Formula & Symmetry & System & expt. & Method & Remark & Result \\
\hline
trigonal Al3NPAs & P3m1, No. 156 & under an applied pressure of 16 GPa & - & r2SCAN0 & - & cell volume per atom 15 Å3/atom \\
scheelite-type calcium molybdate & - & biaxially strained by +2% in the (001) plane & unstrained CaMoO4 (I41/a): volume = 12.98 Å³/atom (diffraction) & MACE-MPA-0 (machine-learned potential) & - & cell volume per atom 14 Å3/atom \\
tetragonal AlIn2Sb3 & I-4m2, No. 119 & - & - & MS2 & doubtful: it includes the strain energy of another functional's geometry & heat of formation -0.1 eV atom⁻¹ \\
α-tantalum metal & - & - & volume = 18.01 Å³/atom (diffraction) & MACE-MPA-0 (machine-learned potential) & - & cell volume per atom 18 Å3/atom \\
KMnSe2 & I-4m2 & - & - & r²SCAN & - & density of states N(E) averaged over approximately EF ± 0.2 eV 0.391 states/eV per atom; mean carrier speed at the Fermi energy 3.631 10⁵ m/s; spin polarization around the Fermi energy 100 %; largest local magnetic moment (spin contribution) 4.060 μB \\
GeIBr2 & C2/m & at 2 GPa & - & r2SCAN+D3(BJ) & - & calculated band gap 2.3 eV \\
monoclinic Sn2Na2O5 & C2/m, No. 12 & - & - & BEEF-vdW & - & effective mass of electrons 0.31 mₑ \\
trigonal BaRbSbCl6 & P312, No. 149 & - & - & PET-OMAD-S+D3(BJ) (machine-learned potential) & doubtful: it relaxed to a cell whose proportions differ from the given one's by over 8% & elastic stiffness constant C44 4.27 GPa; Poisson's ratio νH in the Hill approximation 0.382; polycrystalline longitudinal sound velocity 2.615 km s⁻¹; transverse acoustic velocity vT in polycrystalline form 1.142 km s⁻¹; Debye temperature from elastic constants 118.8 K \\
orthorhombic NiGe & Pnma & -1% uniaxial strain along [001] & unstrained NiGe (Pnma): volume = 13.40 Å³/atom (diffraction) & HSEsol & - & cell volume per atom 13 Å3/atom \\
rhombohedral Hf2AlNaO6 & R3, No. 146 & - & - & HISS+SOC & - & calculated band gap 7.7 eV \\
cubic InCu4Ca & F-43m, No. 216 & - & - & rMS-RPBEl & - & heat of formation -0.2 eV atom⁻¹ \\
trigonal Sn3GeS2Se6 & P3m1, No. 156 & biaxially strained by -1.6% in the (0001) plane & - & r2SCAN+D3(BJ) & - & cell volume per atom 24 Å3/atom \\